Calculated properties

Task: estimate the HSE06@PBE result for InGa3Se2S2 [P3m1] (+1% uniaxial strain along [11-20]).
Answer: calculated minimum vertical band gap 1.484 eV

Q: What does HSE give for zinc-blende copper(I) chloride?
A: The calculated minimum vertical band gap is 2.399 eV.
When CuCl (F-43m) is measured, the band gap is 3.39 eV (low temperature, exciton energy plus binding energy, exciton spectroscopy).

Task: estimate the HSE result for cadmium pyroantimonate (Cd2Sb2O7) [C2/m].
Answer: calculated minimum vertical band gap 3.029 eV

Q: What does r²SCAN give for Ba3MgP2O [P4/mmm]?
A: The calculated minimum vertical band gap is 0.952 eV.

Q: What does GW (G0W0 from PBE) give for indium(I) bromide (InBr) [Cmcm] (-1% uniaxial strain along [100])?
A: The calculated minimum vertical band gap is 2.084 eV.
Measurements on unstrained InBr (Cmcm) find a smallest direct gap of 2.33 eV (2 K, polarised reflection).

Q: What does LDA give for gallium tantalate (GaTaO4) [P2/c] (on the lattice of InTaO4)?
A: The calculated minimum vertical band gap is 2.974 eV.

Q: What does HSE06@PBE give for Sr2BN2Br [R-3m]?
A: The calculated minimum vertical band gap is 4.063 eV.

Task: estimate the HSE06@PBE result for Sn2S3Se [Cm].
Answer: calculated minimum vertical band gap 1.583 eV

Q: What does PBE+D3(BJ) give for ordered W0.5Mo0.5S2 [P-6m2] (-1.5% biaxial strain in the (0001) plane)?
A: The calculated minimum vertical band gap is 1.711 eV.
In experiments on unstrained W0.5Mo0.5S2 (alloy, P63/mmc), the smallest direct gap is 1.85 eV (photoluminescence).

Q: What does GGA-PBE give for ZrTi5N4O6 [Cm] (-1% biaxial strain in the (001) plane)?
A: The calculated minimum vertical band gap is 1.718 eV.

Q: What does GGA-PBE give for scandium oxide (Sc2O3) [R3m] (+1.2% uniaxial strain along [11-20])?
A: The calculated minimum vertical band gap is 3.520 eV.
In the lab, unstrained Sc2O3 (Ia-3) shows a band gap of 5.7 eV.

Q: What does HSE06@PBE give for BaSi6N8 [Imm2] (+3.6% shear strain between [001] and [010])?
A: The calculated minimum vertical band gap is 4.996 eV.